rev-vdW-DF2 gives SrMgSnSe4 [Fdd2, no. 43] a lattice parameter a of 21.810 Å, a lattice parameter b of 21.974 Å and a unit cell dimension c of 13.462 Å. Experimentally, it has a = 21.76, b = 21.858, c = 13.406 Å (293 K, diffraction, on the paper's own axes).
B3LYP predicts that Lu5Sn3 [P6_3/mcm, no. 193] has a lattice parameter a of 8.813 Å and a unit cell dimension c of 6.479 Å.
revPBE gives sphalerite-type cadmium telluride a lattice parameter a of 6.691 Å. Experiment gives it a = 6.477 Å (sphalerite, 298 K).
r2SCAN0 predicts that γ-indium monoselenide [R3m, no. 160] has a lattice parameter a of 4.022 Å and a unit cell dimension c of 26.001 Å. When it is measured, a = 4.001 Å (γ, single crystal).
hybrid DFT (HSE06) predicts that CsCl-type RuGa has a lattice parameter a of 2.993 Å. Measurements on it find a = 3.01 Å (CsCl type).
AM05 gives cerium tritelluride [Cmcm, no. 63] a lattice parameter a of 4.355 Å, a lattice parameter b of 26.201 Å and a unit cell dimension c of 4.357 Å. Experiment gives CeTe3 (Cmcm) b = 26.02 Å (single crystal, X-ray diffraction, on the paper's own axes).
hybrid DFT (HSE06) predicts that cubic niobium-tin has a lattice parameter a of 5.279 Å. When it is measured, a = 5.289 Å (Cr3Si type, 75 at.% Nb).
DFT-PBEsol gives Na2CdGe2S6 [Cc, no. 9] a lattice parameter a of 7.306 Å, a lattice parameter b of 12.636 Å, a unit cell dimension c of 11.546 Å and a lattice angle β of 99.15 deg.
vdW-DF3-opt2 gives L21 Ni2HfSn a lattice parameter a of 6.234 Å. In the lab, it shows a = 6.24 Å (diffraction).
DFT (r2SCAN) predicts that rhombohedral bismuth triiodide has a lattice parameter a of 7.702 Å and a unit cell dimension c of 21.708 Å. Measurements on it find a = 7.5, c = 20.65 Å (DO5).
DFT-PBE predicts that DyCuGe [P63mc] has a lattice parameter a of 4.259 Å and a unit cell dimension c of 7.279 Å. As measured, it has a = 4.231, c = 7.179 Å (polycrystal, 300 K, powder XRD).
DFT (r2SCAN) gives dicalcium germanide [Pnma, no. 62] a lattice parameter a of 7.648 Å, a lattice parameter b of 4.831 Å and a unit cell dimension c of 9.004 Å. In the lab, Ca2Ge (Pnma) shows a = 7.734, b = 4.834, c = 9.069 Å (diffraction, on the paper's own axes).